First-principles data

DFT-PBE gives rock-salt ZrN in Fm-3m a volume of 12.0 Å³/atom. In experiments on ZrN (Fm-3m), the volume is 11.99 Å³/atom (diffraction). DFT-PBEsol predicts that ZrTiS$_{4}$ in P$\bar{4}$m2, No. 115 has a volume of 18.8 Å³/atom. PET-MAD-S 1.6 (machine-learned potential) predicts that Hg5Zn3S7Se in P3m1 (-1.5% biaxial strain in the (11-20) plane) has a volume of 23.6 Å³/atom. PET-OMat-S (machine-learned potential) gives In$_{2}$NAs in R3m, No. 160 (biaxially strained by -2% in the (0001) plane) a volume of 21.7 Å³/atom.